Simulation summary

crystal & space group & case & theory & result & experimental value \\
\hline
Tl6SiGeF14 & Cmmm, no. 65 & biaxial ε_∥ = +1.2%, (100) plane & r2SCAN meta-GGA & lattice constant a 11.04 Å; lattice constant b 11.31 Å; lattice constant c 5.977 Å; density 7.090 g/cm³; mean distance to the nearest neighbour 2.148 Å; shortest distance from Si to its first shell of neighbours 1.700 Å & - \\
Li2ZrN2 & P-3m1 & -1.5% uniaxial strain along [11-20] & GGA-PBEsol & lattice constant a 3.254 Å; lattice constant c 5.443 Å; density 4.468 g/cm³; mean distance to the nearest neighbour 2.088 Å; shortest distance from Li to its first shell of neighbours 2.054 Å; longest distance from Li to its first shell of neighbours 2.270 Å & unstrained Li2ZrN2 (P-3m1): a = 3.285, c = 5.461 Å (powder diffraction) \\
BiSbO4 & I4_1/a, no. 88 & at 7.5 GPa & GGA-PBE & lattice constant a 5.315 Å; lattice constant c 11.27 Å; density 8.238 g/cm³; mean distance to the nearest neighbour 1.999 Å; shortest distance from Bi to its first shell of neighbours 2.392 Å; longest distance from Bi to its first shell of neighbours 2.457 Å & - \\
Ni2B2O5 & P-1, no. 2 & - & PBE+U & lattice constant a 3.120 Å; lattice constant b 6.248 Å; lattice constant c 9.180 Å & - \\
rhombohedral Bi2Se3 & - & - & PBE+D3(BJ) & lattice constant a 4.145 Å; lattice constant c 28.42 Å; density 7.714 g/cm³; mean distance to the nearest neighbour 2.906 Å; shortest distance from Bi to its first shell of neighbours 2.865 Å; longest distance from Bi to its first shell of neighbours 3.069 Å & a = 4.14, c = 28.7 Å (tetradymite, 298 K), density = 7.51 g/cm³ (298 K) \\
SrAl2SnO6 & Imm2 & at 3 GPa & GGA-PBE & lattice constant a 5.430 Å; lattice constant b 7.517 Å; lattice constant c 5.201 Å; density 5.574 g/cm³; mean distance to the nearest neighbour 1.959 Å; mean distance from the Sn site to its 5 nearest neighbours 2.121 Å & - \\
ordered Sc0.75Ga0.25N & C2/m, no. 12 & at 6 GPa & GGA-PBE & lattice constant a 10.30 Å; lattice constant b 3.125 Å; lattice constant c 5.430 Å; density 5.016 g/cm³; mean distance to the nearest neighbour 2.188 Å & - \\
BaCu2Se2 & I4/mmm, no. 139 & - & GGA-PBE & lattice constant a 4.072 Å; lattice constant c 13.20 Å; density 6.411 g/cm³; mean distance to the nearest neighbour 2.701 Å & a = 4.04 Å \\
GeSi3O8 & Cmmm & +1.6% biaxial strain in the (001) plane & GGA-PBEsol & lattice constant a 6.082 Å; lattice constant b 6.130 Å; lattice constant c 5.429 Å; density 4.674 g/cm³; mean distance to the nearest neighbour 1.780 Å; shortest distance from O to its first shell of neighbours 1.763 Å & - \\
chalcopyrite AgAlSe2 & I-42d, no. 122 & biaxial ε_∥ = +3%, (110) plane & GGA-PBE & lattice constant a 6.045 Å; lattice constant c 11.46 Å; density 4.652 g/cm³; mean distance to the nearest neighbour 2.501 Å; shortest distance from Al to its first shell of neighbours 2.440 Å; longest distance from Al to its first shell of neighbours 2.459 Å & unstrained AgAlSe2 (I-42d): a = 5.968 Å; unstrained AgAlSe2 (chalcopyrite, I-42d): density = 5.07 g/cm³ (X-ray) \\
SrHfP2 & R-3m & at 1.5 GPa & GGA-PBEsol & lattice constant a 3.827 Å; lattice constant c 20.32 Å; density 6.340 g/cm³; mean distance to the nearest neighbour 2.711 Å & - \\
CrN & I4/mmm, no. 139 & under uniaxial strain of -1% in the [001] direction & GGA-PBEsol & lattice constant a 2.888 Å; lattice constant c 4.019 Å; density 6.540 g/cm³; mean distance to the nearest neighbour 2.009 Å; shortest distance from Cr to its first shell of neighbours 2.009 Å; longest distance from Cr to its first shell of neighbours 2.042 Å & unstrained CrN (NaCl type, Fm-3m): density = 6.1 g/cm³ (X-ray density, X-ray powder diffraction) \\